DFT results

| Compound | Symmetry | System | Functional | Remark | Result | measured |
|---|---|---|---|---|---|---|
| WOCl4 | I4 | -0.5% biaxial strain in the (001) plane | r2SCAN+rVV10 | - | cell volume per atom 22.9 Å3/atom | unstrained WOCl4 (I4): volume 23.94 Å³/atom (diffraction) |
| NaMg2AlSe4 | I-42m | - | DFT-r2SCAN | - | crystal density 3.275 g/cm^3; mean distance to the closest neighbouring atom 2.490 Å; a-axis lattice constant 6.245 Å; unit cell dimension c 10.78 Å; average nearest-neighbor distance at the 4-coordinate Se site 2.594 Å | - |
| LaAg2GaS4 | I-4 | - | DFT-HSE06 | - | formation energy from the elements -1.01 eV/atom | - |
| Ti2SnS2Se4 | P3m1 | - | HSE06+D3(BJ) | - | cell volume per atom 21.0 Å3/atom | - |
| Ba2HfSe4 | I4/mmm | - | MACE-MPA-0 (machine-learned potential) | - | formation energy from the elements -1.75 eV/atom | - |
| LaNiO2 | P4/mmm | -3% biaxial strain in the (100) plane, other dimensions held | DFT-PBEsol | - | mean distance to the closest neighbouring atom 2.049 Å; smallest first-neighbour distance of oxygen 1.883 Å; maximum distance from O to its first-shell neighbors 1.941 Å | - |
| Ta2AuZn | P4/mmm | - | DFT-PBEsol | doubtful | ρ_ph(300 K) in the ab plane 13.87 micro-ohm cm; electronic mean free path ℓ at 300 K 7.883 nm | - |
| MgZn3S3Se | R3m | - | DFT-HSE06 | - | computed lowest direct band-gap energy E_dir 2.822 eV | - |